Simulation summary

1. Mg$_{4}$HfTiO$_{8}$ (P222$_{1}$, No. 17), (001) in-plane biaxial strain of +0.8%: SevenNet-0 (machine-learned potential) strain energy 0.865 meV atom⁻¹, average in-plane stress (tensile positive) 1.482 GPa
2. ScTeCl, two-dimensional crystal, uniaxial strain ε$_{xx}$ = -2%, x ∥ shortest lattice vector: DFT-LDA effective mass of electrons 0.91 m_0
3. Y6AlC2Pb (P4/mmm), -2% biaxial strain in the (001) plane: DFT-LDA DOS at E$_{F}$ 0.306 states/eV per atom, strain energy 13.23 meV atom⁻¹, average in-plane stress (tensile positive) -4.931 GPa
4. SnGe2Se3 (C2/m), at 6 GPa: PET-OMat-S (machine-learned potential) cell volume per atom 22.1 Å3/atom
5. Te (Pm-3m, No. 221), R-3m starting geometry: rVV10 cell volume per atom 33.9 Å3/atom; vs expt.: Te (P3121): volume = 33.99 Å³/atom (diffraction)
6. rhombohedral KNbO3 (R3m), +1% biaxial strain in the (0001) plane: GGA-PBE (remark: doubtful) effective mass of electrons 1.25 m_0
7. TiTaRu$_{2}$ (P4/mmm, No. 123): r2SCAN meta-GGA cell volume per atom 15.1 Å3/atom
8. orthorhombic Cd2SeSO8 (Amm2): MACE-MPA-0 (machine-learned potential) VRH shear modulus G 22.52 GPa, E$_{Hill}$ 58.89 GPa, Hill-averaged Poisson ratio 0.308, longitudinal wave speed c$_{L}$ in a polycrystal 4.294 km s⁻¹, shear sound speed (polycrystalline) 2.264 km s⁻¹, Debye characteristic temperature from elastic data 308.3 K